First-principles data

According to LDA, V_Mo^0 in TiMoAlC in P63mc (32-atom supercell, elemental reference states) (remark: doubtful: it includes the strain energy of another functional's geometry) has a formation energy of 3.82 eV.
At the LDA level, V_F^0 in KGeF2Cl in P21/m (40-atom supercell, elemental reference states) (remark: doubtful: it includes the strain energy of another functional's geometry) shows a formation energy of 5.03 eV.
At the r²SCAN level, LaScAgGa in F-43m shows an average volume per atom of 23.7 Å³/atom.
At the GGA-PBEsol level, the (11-20) surface of Ca4N2ClI in R-3m (3.7 Å film) shows a γ_surf of 0.56 J/m^2.
At the r²SCAN level, the (0001) surface plane of D019 MoIr3 (slab thickness = 6.6 Å) shows a γ_surf of 2.68 J/m^2.
At the r2SCAN+D3(BJ)-ATM level, the (110) surface plane of half-Heusler TiRhSb (slab thickness = 4.3 Å) shows a VBM depth below vacuum of 4.38 eV.
According to r²SCAN, the (110) surface of NbMnCoGa in F-43m (10.4 Å film) has an electronic density of states near the Fermi level (within about 0.2 eV) of 0.769 states/eV per atom, a spin polarization near EF of -23.90 % and a largest on-site spin moment of 3.714 μB.
At the r²SCAN level, Cu_W^0 in CaCuW2O8 in P-1 (36-atom supercell, elemental reference states) shows a formation energy of 11.11 eV.
According to MACE-MPA-0 (machine-learned potential), the (110) surface plane of Cr8Ru in I4/mmm (slab thickness = 18.1 Å) has a γ_surf of 2.95 J/m^2.
According to r²SCAN, Co_Nb^0 (next to 1 Al, 12 Co and 3 Nb) in Nb3Co8Al in P3m1 (36-site supercell) has an electronic density of states near the Fermi level (within about 0.4 eV) of 1.015 states/eV per atom, a spin polarization near EF of -34.16 %, a total spin magnetic moment of the cell of 41.6 μB and a largest on-site spin moment of 1.828 μB.
According to GGA-PBEsol, Th3P4-type Np3As4 in I-43d has an electronic density of states near the Fermi level (within about 0.4 eV) of 2.451 states/eV per atom, a spin polarization near EF of 87.01 % and a largest on-site spin moment of 2.943 μB. As measured, it has an ordered moment of 1.74 μB (Th3P4 type, for Np).
At the HSEsol level, Ta5WTiC7 in R3m shows an electronic density of states near the Fermi level (within about 0.4 eV) of 0.270 states/eV per atom.
At the HSE level, Cs2Li2ZrSe4 in C222 shows a calculated max. energy gap near EF of 3.415 eV and a calculated gap between the highest occupied and lowest unoccupied levels of 3.415 eV.
At the r²SCAN level, the (010) surface of MnTiVS4 in Cm (6.5 Å film) shows a net spin moment of 1.14 μB per atom.
At the HSE level, Fe substituting for Nb in fergusonite LaNbO4 in C2/c (1 in 4) (remark: doubtful) shows a calculated max. energy gap near EF of 2.275 eV. As measured, LaNbO4 (C2/c) has an optical gap of 4.35 eV (from a fit that allows for excitons, at an unstated temperature, by diffuse reflectance, on a powder).
At the GGA-PBEsol level, the (010) surface of Si4C3Ge in Pmn21 (11.5 Å film) shows an electronic density of states near the Fermi level (within about 0.2 eV) of 0.246 states/eV per atom.
According to HSE, Ag2CdGeTe2S2 in C2 (remark: doubtful: the cell and its end members may not have kept one structure) has a ΔE_mix vs. I-4 Ag2CdGeTe4 and I-4 Ag2CdGeS4 of 32.13 meV/atom.
At the HSE level, Ca substituting for Cu in chalcopyrite CuInS2 in I-42d (1 in 8) (remark: doubtful: it includes the strain energy of another functional's geometry) shows a ΔE_sub of -1.23 eV.
At the vdW-DF3-opt1 level, Zr3RhCu2Al3 in P-62m (remark: doubtful: the average over energy may be far from the value at the Fermi level itself, and can even change the other way) shows an electronic density of states near the Fermi level (within about 0.4 eV) of 0.766 states/eV per atom.
According to MS0, MgAgO2 in Cmmm has a heat of formation of -1.50 eV atom⁻¹.
At the PBEsol+SOC level, a (100)-oriented film of Ba2CdB2O6 (approximately 8 Å thick, with Ca on the outermost Ba sites) shows an E_vac − E_CBM of 2.89 eV.
According to HSE, a (110)-oriented film of CoPtCuAl5 (approximately 8 Å thick, with Ti on the outermost Al sites) has an electronic density of states near the Fermi level (within about 0.2 eV) of 0.338 states/eV per atom.
At the HSE level, Sb_Se in BeCu2GeSe4 in I-42m (substituted fraction x = 1/16) shows an electronic density of states near the Fermi level (within about 0.4 eV) of 0.061 states/eV per atom.
At the GGA-PBEsol level, the (110) surface of Y5PdIn4 in P4/mmm (9.9 Å film) shows a γ_surf of 1.03 J/m^2.
According to LDA, Cd2HgSSe2 in I-4m2 has a calculated band-gap energy of 0.00 eV.
According to GGA-PBEsol, the (100) surface plane of SrRh2Bi2 in P21/m (slab thickness = 9.6 Å) has an electron work function of 3.85 eV.
At the rVV10 level, an ultrathin sheet of VNICl3 in P-1 (number of layers: 1) shows a VBM depth below vacuum of 6.70 eV.
At the r²SCAN level, Y3Rh2ZnAu2 in Ama2 shows an average volume per atom of 20.6 Å³/atom.
According to HISS+SOC, CaMgAu2 in P4/mmm has an electronic density of states near the Fermi level (within about 0.2 eV) of 0.303 states/eV per atom and a mean Fermi velocity ⟨vF⟩ of 9.852 10⁵ m/s.
At the GGA-PBEsol level, Sr3Au2Rh2Ge4 in C2/m shows an electronic density of states near the Fermi level (within about 0.4 eV) of 0.457 states/eV per atom.
According to r²SCAN, Ta2WMoP4 in P-6m2 has an electronic density of states near the Fermi level (within about 0.2 eV) of 0.445 states/eV per atom.
At the PET-OMat-S (machine-learned potential) level, CoIn8 in P-62m shows a heat of formation of 0.06 eV atom⁻¹.